DFT results

- cubic perovskite sodium tantalate: HSE06 calculated band gap 3.60 eV [experiment: NaTaO3 (phase not stated): band gap 4.0 eV (powder, NiO-loaded photocatalyst)]
- scandium aluminate in R3m, no. 160: PBE lowest zone-center optical phonon frequency (negative if imaginary) 201.4 cm^-1
- ordered ZnS0.5Se0.25Te0.25 in P3m1, no. 156, under uniaxial strain of +1.5% in the [0001] direction: PBEsol (remark: doubtful: the gap is so narrow that the bands may be inverted) hole conductivity effective mass (directional harmonic mean) 0.230 m₀
- manganese metagermanate ilmenite, under uniaxial strain of +1% in the [0001] direction: PBE largest on-site spin moment 4.762 Bohr magnetons [experiment: unstrained MnGeO3 (R-3): ordered moment 4.6 μB (for Mn, 4.2 K, time-of-flight neutron powder diffraction)]
- Sr2GaAl2Ge in Pmm2, +1.5% biaxial strain in the (100) plane: PBE mean density of states in a window of roughly ±0.2 eV centred on EF 0.352 states/eV per atom
- Al2B3N5 in R3m, no. 160, under uniaxial strain of +3% in the [0001] direction: PBEsol calculated lowest direct bandgap 3.279 eV
- GeSi2C3 in P3m1, no. 156, cell parameters taken from SnSi2C3: PBE calculated lowest direct bandgap 3.038 eV
- Mg2CuZnO4 in P4/mmm, no. 123: MACE-MPA-0 (machine-learned potential) bulk modulus B0 166 GPa
- IrAg in Cmmm, no. 65: PBE V/N 16.0 Å^3/atom
- MoNbCN in Pmm2, no. 25: PBEsol mean density of states in a window of roughly ±0.2 eV centred on EF 0.150 states/eV per atom
- MoCoZn2 in P4/mmm, no. 123: WC magnetic moment 0.40 μB per atom
- body-centered cubic titanium: LAK largest on-site spin moment 1.040 Bohr magnetons
- Ta2CrC3 in Immm, no. 71: PBEsol V/N 10.3 Å^3/atom
- EuMnO2 in R-3m: PBE (remark: not the ground state) V/N 13.6 Å^3/atom
- ordered NbAs0.25P0.75 in Pmm2, no. 25, under uniaxial strain of +0.75% in the [010] direction: PBEsol cell length a 3.329 Å, b lattice parameter 3.383 Å, unit cell dimension c 11.35 Å, calculated density 7.011 g cm⁻³, average nearest-neighbor distance 2.529 Å, shortest P–neighbor distance in the first coordination shell 2.510 Å
- ordered Zr0.5Hf0.5S2 in P-4m2, no. 115: PBE V/N 20.6 Å^3/atom